{"compound": "orthorhombic Co2Ru3Mo3", "space_group": "#25", "method": "DFT-r2SCAN", "density of states within about 0.2 eV of the Fermi energy [states/eV per atom]": 1.085, "spin polarisation near the Fermi level [%]": -12.58, "highest spin moment of any atom [μ_B]": 1.573}
{"compound": "MgZn4STe4", "space_group": "I-4m2", "system": "+1.5% uniaxial strain along [110]", "method": "DFT-PBEsol", "orientationally averaged effective hole mass (harmonic average) [mₑ]": 0.249, "strain-induced change in total energy [meV/atom]": 0.706, "σ_uniaxial (tensile > 0) [GPa]": 0.592}
{"compound": "monoclinic CaGe2O5", "system": "under biaxial strain of -2.4% in the (100) plane", "method": "DFT-PBEsol", "calculated bandgap energy [eV]": 3.1}
{"compound": "Rh4Ni", "space_group": "R-3m", "method": "PET-OMat-S (machine-learned potential)", "polycrystalline shear modulus in the Voigt-Reuss-Hill approximation [GPa]": 129.2, "E_Hill [GPa]": 326.9, "C11 [GPa]": 430.9, "C12 [GPa]": 147.6, "C13 [GPa]": 128.5, "C33 [GPa]": 420.3}
{"compound": "BP", "space_group": "P63/mmc", "system": "+1.5% biaxial strain in the (0001) plane, other dimensions held", "method": "GFN1-xTB (tight binding)", "strain-induced change in total energy [meV/atom]": 12.10, "average in-plane stress (σ_xx + σ_yy)/2 (tensile > 0) [GPa]": 7.286}
{"compound": "monoclinic Sn2VS6", "space_group": "#12", "method": "LDA (VWN)", "magnetic moment per atom [μB/atom]": 0.1}
{"compound": "tetragonal Ni2LaO4", "space_group": "#88", "method": "DFT-HSE06", "formation enthalpy [eV/atom]": -2.0}
{"compound": "tetragonal Fe2PrC2", "space_group": "#139", "method": "DFT-PBEsol", "magnetic moment per atom [μB/atom]": 0.3}
{"compound": "tetragonal MoVF6", "space_group": "#123", "system": "P4/mmm ordered phase, 67% dissimilar pairs", "method": "DFT-HSE06", "highest spin moment of any atom [μ_B]": 2.535}
{"compound": "orthorhombic BiLu5Se4", "space_group": "#71", "system": "lattice parameters set to Sc5BiSe4 values", "method": "DFT-r2SCAN", "compression modulus [GPa]": 116}
{"compound": "Sb2Se2Te", "space_group": "R-3m", "system": "+1% uniaxial strain along [0001]", "method": "HSE06+D3", "cell volume per atom [A^3/atom]": 29, "measured": "unstrained Sb2Se2Te (R3m): volume = 28.79 Å³/atom (diffraction)"}
{"compound": "rhombohedral SbCr2AlO6", "space_group": "#146", "method": "MACE-MPA-0+D3(BJ) (machine-learned potential)", "remark": "without LO-TO splitting", "highest phonon wavenumber at q = 0 (without LO–TO splitting) [cm⁻¹]": 656}